DFT results

Calculations on Ba2SO5 (space group C2/m, #12) with DFT-PBEsol yield an effective mass of electrons of 0.50 m₀.

With HSE06@PBE, we obtain for a two-dimensional crystal of ordered Hf0.75Zr0.25Se2 (space group P-3m1, #164) (1L nanosheet) a calculated bandgap energy of 1.3 eV.

Calculations on a neutral Ba vacancy in BaSrMn2O6 (space group P63/mmc) (40-atom cell) with DFT-PBEsol (remark: not the ground state) yield a M_tot per cell of 22 Bohr magnetons and a largest on-site spin moment of 2.293 Bohr magnetons.

Calculations on a neutral O vacancy (4-fold site) in LaTaO4 (space group C2/c) (24-atom cell) with DFT-PBEsol yield a maximum displacement of a host atom from its unrelaxed position of 0.120 Å.

Calculations on a two-dimensional crystal of SnCuO2 (space group P4mm, #99) (3L) with DFT (LDA) (remark: doubtful) yield an electronic density of states at the Fermi level N(EF) of 0.279 states/eV per atom.

With DFT (r2SCAN), we obtain for Cl replacing Br in Cu2SeBr (space group R3m, #160) (doped with 14.3% chlorine) an a-axis length of 3.875 Å, a length of lattice vector c of 19.71 Å, a ⟨dNN⟩ (dopant site, 4-fold coordination) of 2.402 Å and a relative change in volume per atom of -1.013 %.

With DFT-PBEsol, we obtain for the (11-20) surface plane of GaAlNP (space group R3m, #160) (3.5 Å slab) (remark: doubtful: it includes the strain energy of another functional's geometry) a specific surface energy of 0.6 J m-2.

With DFT-PBEsol, we obtain for RuNiGe2 (space group P21, #4) (remark: doubtful) a density of states within about 0.2 eV of the Fermi energy of 0.196 states/eV per atom.

With r2SCAN+D3(BJ), we obtain for the (010) surface of LaSbO4 (space group Pbcn) (12.9 Å film) a specific surface energy of 1.2 J m-2.

With DFT-PBEsol, we obtain for ordered Ta0.5Nb0.5P (space group Pc, #7) a bulk modulus B0 of 210 GPa.

Calculations on Li6VBr8 (space group Fm-3m, #225) with DFT (r2SCAN) yield an effective mass of electrons of 1.27 m₀.

Calculations on a sheet of Si2Ge2H (with Cl for the outermost H) with HSE06@PBE yield a calculated smallest direct gap of 1.158 eV.

Calculations on the neutral Te vacancy in ordered InTe0.25Se0.25S0.5 (space group P3m1, #156) (32-atom supercell, -1.5% in-plane biaxial strain, (0001)-oriented in the ordered crystal's frame, pure-element reservoirs) with r2SCAN+D3(BJ)+SOC (remark: doubtful: it includes the strain energy of another functional's geometry) yield an energy of formation of 1.3 eV.

With HSE06+D3(BJ), we obtain for the (100) surface plane of ordered AlP0.2As0.8 (space group Imm2, #44) (4.0 Å slab) a calculated bandgap energy of 2.7 eV.

Calculations on the (001) surface plane of ordered Ge0.5Si0.5O2 (space group P2/c, #13) (9.3 Å slab) with RPBE yield a VBM depth below vacuum of 7.3 eV.

With DFT (r2SCAN), we obtain for the (11-20) surface plane of GaAlBAs3 (space group P3m1, #156) (3.8 Å slab) an avg. NN distance rNN of 2.188 Å, a height difference between the highest and lowest nuclei in the film of 2.627 Å and a shortest interatomic distance of 1.977 Å.

Calculations on tetragonal BaFe2As2 (space group I4/mmm) with DFT-PBE (remark: doubtful) yield a volume of 20 Å3/atom. Experiment gives it a volume of 20.43 Å³/atom (293 K, diffraction).

With PET-OMat-S (machine-learned potential), we obtain for Mg replacing In in Zn3InGaO6 (space group R3m, #160) (sublattice concentration 1/4) a substitutional energy of -1.0 eV.

Calculations on a two-dimensional crystal of Sb2AsClBr2 (space group Pmn21, #31) (2L) with PBEsol+D3(BJ) (remark: doubtful: the cells may differ in a second way, such as a distortion that only some of them made, so their differences needn't come from the stated change) yield a calculated smallest direct gap of 0.956 eV.

Calculations on W replacing Ti in Nb2TiMoN4 (space group P-3m1, #164) (sublattice concentration 1/4) with revPBE yield a density of states within about 0.4 eV of the Fermi energy of 0.404 states/eV per atom.

With SevenNet-l3i5 (machine-learned potential), we obtain for Li2AgIn (space group F-43m) an E_form of -0.3 eV/atom.

Calculations on neutral S on the Se site in ordered GeS0.5Se0.5 (space group Pmn21, #31) (32-atom cell, chemical potentials of the pure elements) with rev-vdW-DF2 yield an energy of formation of -0.3 eV.

Calculations on TiSi2C3 (space group I-4m2, #119) with HSE03 yield a calculated largest energy gap near the Fermi level of 1.438 eV and a calculated E_LUMO − E_HOMO of 1.438 eV.

With DFT (r2SCAN), we obtain for a neutral native B interstitial in Mo3B2 (space group P4/mbm, #127) (supercell size: 30 atoms) a density of states within about 0.4 eV of the Fermi energy of 0.493 states/eV per atom.

Calculations on the (010) surface plane of RuCoNi (space group P21/m, #11) (5.1 Å slab) with DFT-PBEsol yield a work function φ of 4.6 eV.

Calculations on the (100) surface plane of LiMnPO4 (space group I-4, #82) (9.7 Å slab) with DFT-PBEsol yield a largest on-site spin moment of 3.839 Bohr magnetons.

Calculations on the (110) surface of MgO (space group Fm-3m) (6.0 Å film) with PBE+D3(BJ) yield an EA of 2.8 eV. As measured, MgO (Fm-3m) has an electron affinity of 1 eV.

With MACE-MPA-0+D3(BJ) (machine-learned potential), we obtain for a neutral Al vacancy (site 2 of 3) in LuAl3O6 (space group Cm) (30-atom cell, from the pure elements) an energy of formation of 11.9 eV.

With SevenNet-l3i5 (machine-learned potential), we obtain for N replacing C (site 1 of 6) in SnSi5C6 (space group P3m1, #156) (sublattice concentration 1/18) a substitutional energy of -0.9 eV.

With DFT-PBE, we obtain for the (001) surface plane of TiGeSi (space group C2/c, #15) (8.7 Å slab) a specific surface energy of 1.7 J m-2.

With DFT (LDA), we obtain for a two-dimensional crystal of VCoCr2Cl12 a work function φ of 5.9 eV.

Calculations on ordered MgSn0.5Ge0.5O2 (space group Pm, #6) with PBE+D3(BJ) yield a directional harmonic mean hole mass ⟨1/mh*⟩⁻¹ of 1.027 m₀.